BaIrP in Cmce | r2SCAN+rVV10 | mean density of states in a window of roughly ±0.4 eV centred on EF 0.431 states/eV per atom
orthorhombic TaPd₂ in Fmmm, #69 | WC | mean density of states in a window of roughly ±0.4 eV centred on EF 0.538 states/eV per atom
tetragonal La₂AgBi in P4/mmm, #123, point defect Va_Bi⁰, 32-atom supercell | DFT-HSE06 | mean density of states in a window of roughly ±0.4 eV centred on EF 0.781 states/eV per atom
monoclinic SnSiGe₂ in Pm, #6 | LAK | calculated E_LUMO − E_HOMO 0.092 eV
(100)-oriented tetragonal Ta₈Ag surface in I4/mmm, #139, 9.6-Å-thick slab | r2SCAN+SOC (remark: doubtful: it includes the strain energy of another functional's geometry) | E_surf 3.26 J/m^2
triclinic Au₅BiS₄ in P1̄, #2 | r2SCAN+SOC (remark: doubtful: it includes the strain energy of another functional's geometry) | heat of formation -0.07 eV atom⁻¹
Ba2ScPd4Sb3 in P-4m2, neutral Ba vacancy, 30-atom cell, from the pure elements | DFT-PBEsol | energy of formation 3.44 eV
(100)-oriented tetragonal ScZrTi₂P₂ surface in I4mm, #107, 5.5-Å-thick slab | DFT-r2SCAN | E_surf 2.00 J/m^2
SrLa2P in Cm, neutral P vacancy, 36-atom cell, from the pure elements | DFT-PBEsol | energy of formation 3.95 eV
tetragonal dinickel boride (Ni₂B) in I4/mcm, #140 | optB88-vdW | mean density of states in a window of roughly ±0.4 eV centred on EF 0.648 states/eV per atom
Nb6CuP2 in P-62m | DFT (LDA) | mean density of states in a window of roughly ±0.4 eV centred on EF 0.743 states/eV per atom
CaSn4O9 in C2 | rigid-ion Morse (force field) (remark: doubtful: it relaxed to a cell whose proportions differ from the given one's by over 8%) | highest Gamma-point phonon wavenumber of the calculated cell 865.5 cm^-1
monoclinic Sr₂Sb₂O₂S₃ in C2/m, #12, point defect Sbᵢ⁰, 27-atom supercell | DFT-HSE06 | calculated largest Eg near the Fermi energy 0.475 eV | calculated E_LUMO − E_HOMO 0.475 eV | total spin magnetic moment of the cell 1 μB | largest atomic spin magnetic moment 0.147 μB; vs experimental value: undoped Sr2Sb2O2S3 (P21/c): band gap 2.44 eV (powder, diffuse reflectance)
monoclinic Zn₅STe₄ in Cm, #8 | DFT-r2SCAN | calculated largest Eg near the Fermi energy 1.465 eV | calculated E_LUMO − E_HOMO 1.465 eV
Fe3Ni3Pt8In2 in Fmm2 | OFR2 (remark: doubtful: it includes the strain energy of another functional's geometry) | ΔE_mix vs. Pmmm Fe₃Pt₄In and Pmmm Ni₃Pt₄In -42.56 meV atom⁻¹
(001)-oriented orthorhombic MgRh₂Si surface in Cmcm, #63, 17.5-Å-thick slab | HISS | calculated VBM–CBM gap 0.00 eV
(110)-oriented cubic SnCoGe surface in F4̄3m, #216, 6.2-Å-thick slab | DFT-r2SCAN | mean distance to the closest neighbouring atom 2.501 angstrom | distance between the top and bottom atomic planes of the slab 4.449 angstrom | shortest interatomic contact 2.430 angstrom
Sc5Sb4Se in Immm, neutral Sb-on-Sc antisite (site 2 of 3), 30-atom cell | DFT-r2SCAN | mean density of states in a window of roughly ±0.4 eV centred on EF 0.277 states/eV per atom
orthorhombic Ti₂AlO₅ in Cmcm, #63 | SevenNet-0 (machine-learned potential) | volume 11.1 A^3/atom
MgZn3S3Te in Pm, Li substituting for Zn (site 3 of 3), 4.17% Li | BLYP | calculated largest Eg near the Fermi energy 1.374 eV | calculated E_LUMO − E_HOMO 0.000 eV
IrCo in I41/amd, (001) surface, 3.7 Å film | DFT-HSE06 | mean density of states in a window of roughly ±0.2 eV centred on EF 0.466 states/eV per atom | spin polarisation of the electronic states near the Fermi level -43.76 % | largest atomic spin magnetic moment 2.225 μB
tetragonal ditungsten boride (W₂B) in I4/mcm, #140, point defect Y_W, site fraction 1/16 | DFT-r2SCAN | lattice constant a 5.603 angstrom | lattice parameter c 4.817 angstrom | average of the 15 shortest interatomic distances from the doping site 2.845 angstrom | lattice volume change on a per-atom basis 2.738 %
D019 Ti₃In, point defect Pb_Ti, site fraction 1/18 | HISS (remark: doubtful: the average over energy may be far from the value at the Fermi level itself, and can even change the other way) | mean density of states in a window of roughly ±0.4 eV centred on EF 0.648 states/eV per atom
monoclinic TaHf₂S₄TeSe in Cm, #8 | rVV10 | mean density of states in a window of roughly ±0.4 eV centred on EF 0.510 states/eV per atom | ΔE_mix vs. Cm TaHf₂S₄Se₂ and Cm TaHf₂S₄Te₂ 0.134 meV atom⁻¹